DFT (PBEsol) run on BaCrSb2 (I4/mmm, No. 139), under uniaxial strain of -2.25% in the [001] direction finished: net moment = 0.0 μB/atom
DFT (r2SCAN) run on Pb4Mn2O7 (Cmce, No. 64) finished: net moment = 0.6 μB/atom
LAK run on H2MnO2 (C2/m, No. 12) finished: net moment = 0.0 μB/atom
WC run on MgNi2O3 (P-3m1) finished: net moment = 0.7 μB/atom
rVV10 run on FeCoPtNi (Pmmm, No. 47), (001)-plane biaxial strain: +0.75% finished: net moment = 1.4 μB/atom; vs measured: unstrained Fe0.25Co0.25Ni0.25Pt0.25 (alloy, Fm-3m): saturation moment per atom 1.464 μB (magnetization isotherm at 50 K)
DFT (LDA) run on Fe2CoNi (P4/mmm, No. 123) finished: net moment = 1.2 μB/atom
DFT (PBE) run on HfVN2 (Pmmm) finished: net moment = 0.0 μB/atom
DFT (r2SCAN) run on clinopyroxene CaCoSi2O6, under uniaxial strain of +2% in the [010] direction finished: net moment = 0.3 μB/atom
LAK run on CrF3 (R-3c, No. 167) finished: net moment = 0.8 μB/atom
DFT (PBEsol) run on TaFe2 (Fd-3m), on the lattice of ZrFe2 finished: net moment = 0.9 μB/atom
DFT (r2SCAN) run on Sr2CuCrF9 (P21, No. 4) finished: net moment = 0.2 μB/atom
DFT (LDA) run on Rb2MnSe2 (Ibam, No. 72), shear strain of +5.4% between the [010] and [100] directions finished: net moment = 1.0 μB/atom
DFT (LDA) run on CuGaCr2Se6 (R3, No. 146), under uniaxial strain of +0.5% in the [0001] direction finished: net moment = 0.4 μB/atom
DFT (PBE) run on cubic BaFeO3 (Pm-3m, No. 221) finished: net moment = 0.7 μB/atom; vs measured: saturation moment per atom 0.7 μB (cubic perovskite, powder, in a saturating field, magnetisation)
PBE+rVV10L run on MnGa2S4, sheet, +2.25% biaxial strain in its plane finished: net moment = 0.6 μB/atom
DFT (r2SCAN) run on NiIrCl6 (C2, No. 5) finished: net moment = 0.1 μB/atom
DFT (LDA) run on VSn4S9Se (P3m1, No. 156), +2.4% (0001) biaxial strain, out-of-plane dimension fixed finished: net moment = 0.1 μB/atom
DFT (PBEsol) run on L10 CoPt (P4/mmm), spins alternating (001) planes finished: net moment = 0.0 μB/atom; vs measured: CoPt (P4/mmm): net moment 1.2 μB/atom
PW91 run on Li2MnV3O8 (R3m, No. 160), 2 GPa finished: net moment = 0.6 μB/atom
DFT (PBEsol) run on HfZr2CrF12 (R-3m, No. 166), (0001)-plane biaxial strain: +3.6% (remark: doubtful) finished: net moment = 0.3 μB/atom
PBEsol+U run on SmMn2Si2 (I4/mmm, No. 139), -3% (001) biaxial strain, out-of-plane dimension fixed finished: net moment = 1.7 μB/atom
PBE+U run on Cs2Ni3PbF12 (R-3m, No. 166) finished: net moment = 0.1 μB/atom
DFT (PBE) run on RuRhPtNi (Pmmm, No. 47) finished: net moment = 0.3 μB/atom
PBEsol+U run on CoZn3O4 (Pm, No. 6) finished: net moment = 0.0 μB/atom
DFT (PBE) run on Fe3GeS4O (P-6m2, No. 187), (0001)-plane biaxial strain: +2.4% finished: net moment = 1.3 μB/atom
DFT (PBE) run on FeSe (P63/mmc, No. 194), same cell size and shape as MnSe finished: net moment = 0.0 μB/atom
DFT (PBEsol) run on Fe2CoPd (P4/mmm, No. 123) finished: net moment = 1.9 μB/atom
revTPSS run on IrCo3 (P-6m2), -2% biaxial strain in the (0001) plane finished: net moment = 1.3 μB/atom
DFT (PBEsol) run on MnCoFe6 (R-3m) finished: net moment = 2.0 μB/atom
DFT (PBEsol) run on MnCoO2 (I41/amd, No. 141) finished: net moment = 1.7 μB/atom
DFT (PBE) run on PdNi9Al2 (P4/mmm, No. 123) finished: net moment = 0.2 μB/atom
SCAN run on Sr2TiFeO6 (Fm-3m, No. 225) (remark: doubtful: the run may have ended in a false, metastable or unconverged electronic or spin state) finished: net moment = 0.2 μB/atom